Computed values

Formula & Symmetry & Case & Method & Remark & Result & lab value \\
\hline
monoclinic ordered W$_{0.75}$Mo$_{0.25}$Si$_{2}$ & C2/m & -1.5% biaxial strain in the (010) plane & PET-OMat-S (machine-learned potential) & - & strain energy per atom 10.58 meV atom⁻¹; half-trace of the in-plane stress tensor (compression negative) -8.595 GPa & - \\
trigonal Pb$_{2}$CaI$_{6}$ & P3m1 & +1.5% biaxial strain in the (0001) plane & LDA & - & mean atomic volume 39 Å³/atom & - \\
orthorhombic GaAlNP & Pmm2 & +1% uniaxial strain along [100] & LDA & doubtful: it includes the strain energy of another functional's geometry & strain energy per atom 3.781 meV atom⁻¹ & - \\
ordered GeTe$_{0.5}$Se$_{0.5}$ & - & ultrathin sheet & RPBE & doubtful & E$_{vac}$ − E$_{VBM}$ 4.2 eV & - \\
orthorhombic La$_{2}$TiNbO$_{7}$ & Ama2 & - & LDA & doubtful & N(E) within ~0.4 eV of E$_{F}$ 0.361 states/eV per atom; degree of spin polarisation around E$_{F}$ 48.39 % & - \\
HfZrO4 & P-4m2 & - & AM05 & - & mean atomic volume 11 Å³/atom & - \\
Cu2KSe2 & I4/mmm & - & PBEsol & - & mean atomic volume 21 Å³/atom & Cu2KSe2 (Fmmm): volume = 21.91 Å³/atom (diffraction) \\
tetragonal VWO$_{5}$ & I4mm & - & PBE & - & N(E) within ~0.2 eV of E$_{F}$ 0.327 states/eV per atom & - \\
monoclinic PtNi$_{3}$Si$_{4}$ & Pm & -3% uniaxial strain along [010] & r²SCAN & - & computed energy band gap 0.0 eV & - \\
orthorhombic NbMnB$_{2}$ & Amm2 & - & PET-OMat-S (machine-learned potential) & without LO-TO splitting & top zone-centre optical mode 782 cm-1 & - \\
Mo$_{2}$Se$_{2}$TeS & - & ultrathin sheet & vdW-DF-cx & - & electron work function 5.1 eV & - \\
HfZr3O8 & Immm & on the lattice of HfNb3O8 & PBE & - & computed energy band gap 3.5 eV & - \\
hexagonal PbFCl & P6$_{3}$/mmc & +1% uniaxial strain along [0001] & PET-MAD-S 1.6 (machine-learned potential) & - & mean atomic volume 21 Å³/atom & unstrained PbFCl (P4/nmm): volume = 20.31 Å³/atom (diffraction) \\
tetragonal In$_{3}$La & P4/mmm & on the lattice of Li3La & r²SCAN & - & compression modulus 47 GPa & - \\
trigonal Sc$_{2}$InN$_{3}$ & P$\bar{3}$m1 & - & LDA & doubtful: it includes the strain energy of another functional's geometry & formation enthalpy -1.8 eV atom⁻¹ & - \\
trigonal GeSi$_{2}$ & P$\bar{3}$m1 & - & PBEsol & doubtful: it includes the strain energy of another functional's geometry & formation enthalpy 0.0 eV atom⁻¹ & - \\
Ru2FeV & Fm-3m & - & PBEsol & - & Debye characteristic temperature from elastic data 469.1 K & - \\
monoclinic Cd$_{2}$Bi$_{2}$S$_{4}$IBr & Cm & +3.6% biaxial strain in the (001) plane & optB88-vdW & - & orientationally averaged effective hole mass (harmonic average) 1.258 m₀ & - \\
cubic Ti$_{6}$IrCu & Pm$\bar{3}$ & - & MACE-MPA-0 (machine-learned potential) & - & formation enthalpy -0.3 eV atom⁻¹ & - \\
hexagonal CoFe & P$\bar{6}$m2 & +2.25% shear strain between [0001] and [11-20] & PBEsol & not the ground state & net magnetic moment μ 2.0 Bohr magnetons per atom & unstrained CoFe (Pm-3m): saturation moment per atom = 2.4 μB (nearly complete atomic order) \\
defect chalcopyrite mercury gallium selenide & - & - & PBE0@PBE & - & computed minimum direct energy gap 2.447 eV & smallest direct gap = 1.95 eV (thiogallate, 300 K, optical) \\
tetragonal SrAgOF & P4/nmm & - & PBE & - & electron effective mass m* 0.40 m₀ & - \\
Ba2CoMoO6 & Fm-3m & - & vdW-DF2 & - & N(E) within ~0.2 eV of E$_{F}$ 0.501 states/eV per atom; degree of spin polarisation around E$_{F}$ -99.99 %; max. atomic spin moment m$_{s}$ 2.585 Bohr magnetons & ordered moment = 2 μB (for Co, 4 K, neutron diffraction) \\
Fe4AsPCl2 & P4mm & +3% biaxial strain in the (001) plane & LDA & - & N(E) within ~0.4 eV of E$_{F}$ 0.794 states/eV per atom; degree of spin polarisation around E$_{F}$ -19.08 %; max. atomic spin moment m$_{s}$ 2.208 Bohr magnetons & - \\
monoclinic Nb$_{2}$MoVSe$_{8}$ & Pm & - & PBEsol & doubtful & formation enthalpy -0.6 eV atom⁻¹ & - \\
In3Se2S & Cm & +3% biaxial strain in the (001) plane, other dimensions held & PBE+D3(BJ) & - & strain energy per atom 13.01 meV atom⁻¹; half-trace of the in-plane stress tensor (compression negative) 2.327 GPa & - \\
ScGaN2 & P-4m2 & +4.5% uniaxial strain along [100], other dimensions held & GLLB-SC & - & orientationally averaged effective hole mass (harmonic average) 1.262 m₀ & - \\
orthorhombic ordered TiGe$_{0.5}$Si$_{0.5}$ & C222 & - & r²SCAN & - & mean atomic volume 16 Å³/atom & - \\
C40 VSi2 & P6422 & -0.8% uniaxial strain along [11-20] & SevenNet-0 (machine-learned potential) & - & mean atomic volume 13 Å³/atom & unstrained VSi2 (P6422): volume = 12.82 Å³/atom (diffraction) \\
hexagonal gadolinium chloride & - & +1% uniaxial strain along [0001] & PBEsol & - & net magnetic moment μ 1.8 Bohr magnetons per atom & unstrained GdCl3 (P63/m): saturation moment per atom = 1.75 μB \\
HfPt6Si6 & P6/mmm & - & LDA & doubtful: it includes the strain energy of another functional's geometry & formation enthalpy -0.4 eV atom⁻¹ & - \\
ZrWAlC & P3m1 & P3m1 order with 33% unlike pairs & r²SCAN & - & formation enthalpy -0.4 eV atom⁻¹ & - \\